Computed values

Calculations on Mn3CrLiO8 (space group P-1) with r2SCAN yield a largest local magnetic moment (spin contribution) of 2.850 Bohr magnetons.
With r2SCAN, we obtain for SnNiCsO4 (space group P21) a largest local magnetic moment (spin contribution) of 1.950 Bohr magnetons.
Calculations on SrMnO3 (space group C2221) with PBEsol (remark: not the ground state) yield a largest local magnetic moment (spin contribution) of 2.652 Bohr magnetons. Experiment gives SrMnO3 (C2221) an ordered moment of 2.27 μB (4-layer polytype, for Mn, neutron powder diffraction).
With r2SCAN, we obtain for Fe7LaO12 (space group Im-3) a largest local magnetic moment (spin contribution) of 3.980 Bohr magnetons.
Calculations on Sn3CoHf5 (space group P63/mcm) with PBE yield a largest local magnetic moment (spin contribution) of 0.000 Bohr magnetons.
With PBE+U, we obtain for Al4Ga2Pt6Eu (space group Immm) a largest local magnetic moment (spin contribution) of 6.700 Bohr magnetons.
With PBEsol, we obtain for a sheet of VSeTe (in the MoSeTe lattice) (remark: doubtful: the smearing may have much effect on the result) a largest local magnetic moment (spin contribution) of 0.754 Bohr magnetons.
Calculations on NiBr2 (space group P-3m1) (started as octahedral (1T)) with HSE03 yield a largest local magnetic moment (spin contribution) of 1.582 Bohr magnetons. Experimentally, NiBr2 (CdCl2 type, R-3m) has an ordered moment of 2 μB (for Ni).
Calculations on VP2O7 (space group P21/c) (-2.4% (001) biaxial strain) with RPBE yield a largest local magnetic moment (spin contribution) of 1.008 Bohr magnetons.
Calculations on NaGdSi2O6 (space group P-1) with PBE+U yield a largest local magnetic moment (spin contribution) of 6.840 Bohr magnetons.
With PBE+U, we obtain for Al2Ga2EuO7 (space group C2/c) a largest local magnetic moment (spin contribution) of 6.730 Bohr magnetons.
With PBEsol, we obtain for nickel tungsten oxide (space group P2/c) (ferromagnetic) a largest local magnetic moment (spin contribution) of 1.506 Bohr magnetons. As measured, NiWO4 (P2/c) has an ordered moment of 2.25 μB (single crystal, for Ni, single-crystal neutron diffraction).
Calculations on cadmium iron oxide (space group I41/amd) (+2% (001) biaxial strain) with HSE06 yield a largest local magnetic moment (spin contribution) of 4.213 Bohr magnetons.
Calculations on MnScRbF6 (space group Imma) with PBE+U yield a largest local magnetic moment (spin contribution) of 4.670 Bohr magnetons.
Calculations on Ta2SnMnO8 (space group C2/m) (opposite spins on successive (001) layers) with LDA+U yield a largest local magnetic moment (spin contribution) of 4.469 Bohr magnetons.
Calculations on TaCrSr3O7 (space group I4mm) with r2SCAN yield a largest local magnetic moment (spin contribution) of 2.770 Bohr magnetons.
Calculations on La2TiFeO6 (space group P4/mmm) (at 5 GPa) with r2SCAN+rVV10 (remark: doubtful) yield a largest local magnetic moment (spin contribution) of 3.382 Bohr magnetons.
Calculations on MnCdTe2 (space group R3m) with PBEsol (remark: not the ground state) yield a largest local magnetic moment (spin contribution) of 4.263 Bohr magnetons and a relative energy vs. the Pmn21 polymorph of -0.18 meV/atom.
With r2SCAN, we obtain for Li2CrSiO5 (space group Pmn21) a largest local magnetic moment (spin contribution) of 2.010 Bohr magnetons.
Calculations on chromous orthosilicate (space group Fddd) with PBE yield a largest local magnetic moment (spin contribution) of 2.678 Bohr magnetons.
Calculations on CoAgBaF6 (space group Cc) with r2SCAN yield a largest local magnetic moment (spin contribution) of 3.210 Bohr magnetons.
With PBE+U, we obtain for Ba3B2V3O12 (space group P-62m) a largest local magnetic moment (spin contribution) of 1.050 Bohr magnetons.
With r2SCAN, we obtain for VMnNaO5 (space group Pmn21) a largest local magnetic moment (spin contribution) of 2.650 Bohr magnetons.
Calculations on NaTi2V3O8 (space group Cm) with r2SCAN yield a largest local magnetic moment (spin contribution) of 2.340 Bohr magnetons.
Calculations on CoFeGeSi (space group P21) with PBEsol yield a largest local magnetic moment (spin contribution) of 0.763 Bohr magnetons.
Calculations on VBO3 (space group R-3c) (on the lattice of CrBO3) with HSE03 yield a largest local magnetic moment (spin contribution) of 1.563 Bohr magnetons.
With r2SCAN, we obtain for NiSrCO4 (space group Ccc2) a largest local magnetic moment (spin contribution) of 1.590 Bohr magnetons.
With r2SCAN, we obtain for HfTi2MnO6 (space group R3) a largest local magnetic moment (spin contribution) of 4.436 Bohr magnetons.
With LDA, we obtain for PrH3O3 (space group P63/m) a largest local magnetic moment (spin contribution) of 2.080 Bohr magnetons.
With PBE, we obtain for Fe2BaP2I2 (space group Immm) (opposite spins on successive (100) layers) a largest local magnetic moment (spin contribution) of 1.957 Bohr magnetons.
With PBE+U, we obtain for MnCs3F5 (space group P4/mbm) a largest local magnetic moment (spin contribution) of 4.610 Bohr magnetons.
Calculations on Zn3EuCaGe6 (space group Cmcm) with PBE+U yield a largest local magnetic moment (spin contribution) of 6.710 Bohr magnetons.